Calculations on ilmenite-type NiMnO3 (transition: Curie) with HSE06 fit to orders, Monte Carlo yield a Curie temperature by the fit to orders in HSE06 of 234 K. Measurements on it find a Curie temperature of 437 K (ilmenite).

With r²SCAN, we obtain for ordered CaSe0.8S0.2 [#71] a calculated band gap of 2.53 eV.

With HSE06, with r²SCAN's spin-orbit correction, we obtain for MgZrN2 [#141] (light: sun, lifetime: 1, gap: HSE06, bands: semilocal) a calculated band gap in the cell of 1.58 eV.

With AFQMC on cohesion (against r²SCAN+rVV10), we obtain for PbCd2Cl6 [#162] a correction by AFQMC to the cohesive energy of -0.04 eV per atom.

Calculations on Ti7Ni3 [#123] (double counting: fixed, bands: r2scan, kelvin: 600) with r²SCAN+DMFT at 600 K with a fixed double counting, paramagnetic yield a paramagnet's gap by DMFT of 0.0 eV, a mass enhancement by DMFT of 1.19, an electronic heat capacity coefficient γ by DMFT, per formula unit of 21.1 mJ/(mol K²), a lasting local moment by DMFT of 0.13 μB and an instantaneous local moment by DMFT of 1.632 μB.

Calculations on the (116) surface of Mg4Rh3Au [I4/mmm] with r²SCAN yield a surface energy of 1.64 J/m².

Calculations on TiGeTe [Immm] with r²SCAN+rVV10 yield a calculated band gap of 0.00 eV.

With r²SCAN+DMFT at 600 K with a fixed double counting, we obtain for Mn6CoRu [Cmmm] a magnetic ions' share of the states at the poorer edge of the gap by DMFT, taken as 0 if there is no gap or a wide band sets it of 0.00 % and a mean lasting moment of the Mn atoms by DMFT of 2.85 μB.

With r²SCAN, we obtain for alpha-lithium metagallate a volume of 8.8 Å³ per atom. When LiGaO2 (Pna21) is measured, the volume is 10.75 Å³/atom (diffraction).

Calculations on Si2Se [#63] with r²SCAN+rVV10 yield a bulk modulus of 40 GPa.

Calculations on dititanium trioxide (Ti2O3) [#70] (NM calculation) with r²SCAN yield a formation energy of -3.13 eV per atom. When Ti2O3 (α, R-3c) is measured, the formation enthalpy is -1520 kJ/mol (298 K).

Calculations on AgCd2AlS4 [#31] with r²SCAN+rVV10 yield a volume of 23.0 Å³ per atom.